Calculated properties

[r2SCAN+rVV10] TlGe2Te3 [P-31m]: compression modulus = 31 GPa
[r2SCAN meta-GGA] PbMg4GeV2O12 [#122]: compression modulus = 123 GPa
[r2SCAN meta-GGA] WC-type NbN: compression modulus = 332 GPa; vs experiment: NbN (hexagonal epsilon-NbN, P63/mmc): bulk modulus 373.3 GPa (ceramic, 300 K, ultrasonic interferometry)
[r2SCAN meta-GGA] K6ThB48 [#221]: compression modulus = 146 GPa
[r2SCAN meta-GGA] YbIr4Ge2P10 [#12]: compression modulus = 172 GPa
[r2SCAN meta-GGA] LaPtGe2 [#71]: compression modulus = 111 GPa
[r2SCAN meta-GGA] Mg2AgB3 [#164]: compression modulus = 118 GPa
[r2SCAN+rVV10] TlCuHfTe3 [#11]: compression modulus = 35 GPa